HISS+SOC run on trigonal Y2Pt4InGa(10-10) surface (space group P-3m1, trigonal), 11.5 Å thick finished: calculated electronic band gap = 0.00 eV
HISS run on PbHfO3 (space group R-3), (11-20) surface, 11.0 Å film finished: calculated Eg^dir = 5.012 eV [experiment: bulk PbHfO3 (perovskite, Pbam): band gap = 3.4 eV (optical measurement)]
r2SCAN+D3(BJ) run on 2H-SnS2 (space group P-3m1, trigonal), substitutional Bi impurity at the Sn site (BiSn), site fraction 1/9 finished: maximum local spin moment = 0.086 μ_B
HSE06+D3 run on monoclinic NaH2I (space group P21/m, monoclinic), freestanding sheet, 2-layer-thick film (remark: doubtful: the cell may not be fully relaxed) finished: calculated Eg^dir = 5.502 eV
r2SCAN+D3(BJ) run on SeS7 (space group P1) finished: conduction-band effective mass = 0.65 m₀
HSE06 run on La3Pd2Sn4 (space group C2/m), Sr substituting for La (8-fold site), 1 in 12 finished: ΔE_sub = 0.66 eV
LDA run on MgSn7O8 (space group Amm2) finished: calculated electronic band gap = 0.83 eV
PBEsol run on monoclinic Ca2Pd6Sb (space group C2/m, monoclinic) finished: calculated electronic band gap = 0.00 eV
HSE03 run on Pt4GaSn (space group P4/mmm) finished: D(E) averaged from about 0.4 eV below to about 0.4 eV above EF = 0.291 states/eV per atom
PBEsol run on CaZn (space group R-3m), (11-20) surface, 10.9 Å film finished: D(E) averaged from about 0.2 eV below to about 0.2 eV above EF = 0.955 states/eV per atom
r2SCAN run on MgZnO2 (space group P63mc) finished: lattice parameter along the a axis = 3.237 Å, lattice constant c = 10.42 Å
HSE06 run on tetragonal ScZr9In2 (space group P4/mmm, tetragonal), neutral antisite Sc on the In sublattice (ScIn), periodic cell with 24 atoms finished: D(E) averaged from about 0.4 eV below to about 0.4 eV above EF = 0.886 states/eV per atom
r2SCAN run on orthorhombic La2OS2(010) surface (space group Cmc21, orthorhombic), 7.6 Å thick finished: E_surf = 0.87 J/m²
r2SCAN+rVV10+SOC run on ZrNi4Ag (space group F-43m) finished: D(E) averaged from about 0.4 eV below to about 0.4 eV above EF = 0.690 states/eV per atom
LDA run on La8GeSe7 (space group I4/mmm) finished: D(E) averaged from about 0.4 eV below to about 0.4 eV above EF = 0.479 states/eV per atom
MACE-MPA-0 (machine-learned potential) run on YNi2Zn4 (space group P42/mnm) finished: lowest optical phonon frequency at Γ (imaginary shown as negative) = 70.73 cm⁻¹